Simulation summary

Compound & Symmetry & Case & Functional & Remark & Result & experiment \\
\hline
Sr$_5$Ti$_4$CrO$_{15}$ & No. 65 & - & PBE+U & - & maximum local spin moment 2.370 μ_B & - \\
FeBr2 & - & sheet, on the lattice of FeCl2 & HSE06 & - & maximum local spin moment 3.616 μ_B & - \\
BiFe$_2$SbO$_6$ & No. 8 & - & PW91 & - & maximum local spin moment 3.842 μ_B & - \\
Ag$_2$FeF$_5$ & No. 141 & - & r²SCAN & - & maximum local spin moment 4.130 μ_B & - \\
CaMn$_2$As$_2$ & No. 164 & +2% (0001) biaxial strain & revPBE & - & maximum local spin moment 3.672 μ_B & - \\
rhombohedral FeF3 & R-3c & - & PBEsol & not the ground state & maximum local spin moment 4.175 μ_B & ordered moment = 4.45 μB (rhombohedral, for Fe, neutron diffraction) \\
GdLuBr$_6$ & - & sheet & r²SCAN & - & maximum local spin moment 6.765 μ_B & - \\
ScAu$_2$FeO$_4$ & No. 12 & - & PBE0 & - & maximum local spin moment 4.205 μ_B & - \\
Hf$_3$VS$_8$ & No. 164 & - & MS2 & doubtful: the run may have ended in a false, metastable or unconverged electronic or spin state & maximum local spin moment 1.326 μ_B & - \\
Sn$_2$VS$_4$Se$_2$ & - & sheet & LDA & - & maximum local spin moment 0.736 μ_B & - \\
CdMnCl$_4$ & - & sheet & PBE & - & maximum local spin moment 4.459 μ_B & - \\
Hf$_2$TiVO$_8$ & No. 12 & -2.4% (001) biaxial strain, out-of-plane dimension fixed & PBEsol & - & maximum local spin moment 0.932 μ_B; E$_{strained}$ − E$_{unstrained}$ 23.04 meV/atom; average of the two in-plane principal stresses (tension taken as positive) -13.30 GPa & - \\
Rb2KFeF5 & P4/mbm & - & r²SCAN & - & maximum local spin moment 3.700 μ_B & - \\
Na6Cr6NiO14 & R-3 & - & PBE+U & - & maximum local spin moment 2.820 μ_B & - \\
MnO$_2$ & No. 227 & -0.75% (001) biaxial strain & PBEsol & - & maximum local spin moment 2.807 μ_B; E$_{strained}$ − E$_{unstrained}$ 0.863 meV/atom; average of the two in-plane principal stresses (tension taken as positive) -1.415 GPa & unstrained MnO2 (P42/mnm): ordered moment = 2.34 μB (for Mn) \\
MgNiTi$_2$O$_6$ & No. 146 & at 5 GPa & vdW-DF-C09 & - & maximum local spin moment 1.488 μ_B & - \\